cubic sodium iodide (NaI) in Fm3̄m by PBE -> electron band mass 0.27 m0
rhombohedral GeSi₃ in R3m by PBEsol (remark: without LO-TO splitting) -> highest optical phonon frequency at Γ 491 cm⁻¹ [measured: Si0.75Ge0.25 (diamond-type random alloy, Fd-3m): highest zone-centre phonon = 502 cm⁻¹ (film, 300 K, Raman scattering)]
Ni in Fm-3m by PBEsol -> DOS near EF (about ±0.2 eV) 1.639 states/eV per atom, mean carrier speed at the Fermi energy 2.893 10⁵ m/s, near-EF spin polarization -78.91 %, arithmetic mean of the Voigt and Reuss shear moduli 108.2 GPa, VRH Young's modulus 280.8 GPa, elastic modulus C11 320.8 GPa [measured: shear modulus = 80 GPa, Young's modulus = 210 GPa (298 K), C11 = 245 GPa (single crystal, 300 K)]
rhombohedral Ga₄InAs₅ in R3m by PET-OMat-S (machine-learned potential) -> arithmetic mean of the Voigt and Reuss shear moduli 33.05 GPa, VRH Young's modulus 82.80 GPa, elastic modulus C11 103.9 GPa, elastic modulus C12 32.99 GPa, elastic modulus C13 27.99 GPa, elastic modulus C33 116.2 GPa
La2BiInO6 in P-6m2 by RPBE -> calculated direct band gap 2.525 eV
Ta3WC4 in C2/m, C2/m order with 46% unlike pairs by r2SCAN+rVV10 -> DOS near EF (about ±0.4 eV) 0.250 states/eV per atom
rhombohedral Nb₃Zr₂C₂N₃ in R3m, under 6 GPa by r2SCAN+rVV10 -> DOS near EF (about ±0.2 eV) 0.320 states/eV per atom
MgCuO2 in P3m1 by PBEsol -> mass per unit volume 4.317 g cm⁻³, avg. NN distance rNN 1.948 angstrom, unit cell dimension a 3.237 angstrom, cell length c 10.16 angstrom, average Cu-site bond length (4 nearest neighbors) 1.955 angstrom
orthorhombic Mo₃NbSe₈ in Pmm2, uniaxial strain ε = -3% along [001] by PW91 -> calculated electronic band gap 0.00 eV
HfMoN2Cl2, sheet by PBEsol (remark: doubtful) -> workfunction 4.80 eV
trigonal In₂AgAu₆Pd in P3m1 by PBE (remark: doubtful) -> DOS near EF (about ±0.2 eV) 0.342 states/eV per atom
Sr2ZrHfO6 in I4/m by PBEsol -> mass per unit volume 6.609 g cm⁻³, avg. NN distance rNN 2.173 angstrom, unit cell dimension a 5.726 angstrom, cell length c 8.291 angstrom, minimum distance from Zr to any other atom 2.083 angstrom
rocksalt tin arsenide in Fm3̄m, [110]–[001] shear strain: +3.6% by PBEsol -> calculated electronic band gap 0.00 eV
marcasite iron disulfide by PBEsol -> bulk modulus K 174 GPa [measured: bulk modulus = 146.5 GPa (marcasite, 298 K, DAC XRD compression)]
rhombohedral SnZn₂SiO₆ in R3, biaxial ε∥ = +2.4%, (0001) plane by PET-OMAD-S (machine-learned potential) -> energy difference ΔE with respect to the unstrained lattice 15.08 meV/atom, half-trace of the in-plane stress tensor (compression negative) 9.598 GPa
SnSi7C8 in P3m1, -0.8% biaxial strain in the (0001) plane by PBE -> cell volume per atom 11.0 Å³ per atom
monoclinic Ti₃HfSi₄ in Pm, +2.4% equibiaxial strain in (001), other strain components zero by PBE (remark: doubtful) -> energy difference ΔE with respect to the unstrained lattice 18.25 meV/atom
rhombohedral BaSiN₂ in R3m, constrained to the PbSiN₂ lattice by PET-MAD-S 1.6+D3(BJ) (machine-learned potential) -> lowest q = 0 optical phonon frequency ν_opt (minus sign if imaginary) 125.3 cm⁻¹
wurtzite gallium antimonide, biaxial ε∥ = +2.4%, (0001) plane by PBEsol -> calculated electronic band gap 0.00 eV [measured: GaSb (P63mc): band gap = 0.84 eV (nanostructure, monochromated valence EELS onset)]
ilmenite-type LiAsO3 in R-3 by PBEsol -> electron band mass 0.53 m0
orthorhombic SiGe in Imm2, uniaxial strain ε = -0.8% along [100] by GFN1-xTB (tight binding) (remark: doubtful: the gap is so narrow that the bands may be inverted) -> electron band mass 0.32 m0
Mn3S2Se in I-4m2, -3.6% biaxial strain in the (001) plane by PET-OMat-S (machine-learned potential) (remark: not the ground state) -> cell volume per atom 23.0 Å³ per atom
K2BiSbF12 in Cmmm, +3% uniaxial strain along [100], other dimensions held by PBE+D3(BJ) -> energy difference ΔE with respect to the unstrained lattice 1.562 meV/atom, σ (uniaxial, tension positive) 0.862 GPa
tetragonal Mn₂SeTe in P4̄m2 by PBEsol (remark: not the ground state) -> net spin moment 2.42 μ_B/atom
IrPt3Si4 in Pm, -1.2% biaxial strain in the (010) plane by PET-MAD-S 1.6 (machine-learned potential) -> energy difference ΔE with respect to the unstrained lattice 3.485 meV/atom, half-trace of the in-plane stress tensor (compression negative) -3.199 GPa
InGaSeTe in Fmmm, -0.75% uniaxial strain along [010] by PBEsol -> calculated electronic band gap 0.00 eV
monoclinic zirconium tetrachloride (ZrCl₄) in P2/c, under 6 GPa by GLLB-SC (remark: doubtful) -> reciprocal of the direction-averaged inverse hole effective mass 1.289 m0
tetragonal Pb₂F₂ClBr in P4mm, uniaxial strain ε = -3% along [100] by PBE -> electron band mass 0.47 m0
hexagonal zirconium carbide (ZrC) in P6̄m2 by PET-MAD-S 1.6 (machine-learned potential) -> cell volume per atom 13.7 Å³ per atom [measured: ZrC (Fm-3m): volume = 12.98 Å³/atom (298 K, diffraction)]
rhombohedral Ga₇Cs in R3̄m, uniaxial strain ε = -1% along [0001] by LDA -> calculated electronic band gap 0.00 eV
hexagonal MoWSe₂Te₂ in P6̄m2, biaxial ε∥ = +0.5%, (0001) plane by HSE06@PBE (remark: doubtful: the step to a band edge, which was taken from another method's bands, may not hold here) -> calculated electronic band gap 1.22 eV
tetragonal Al₅HgCu₃Mn₃ in P4mm by PBEsol -> E_f -0.16 eV/atom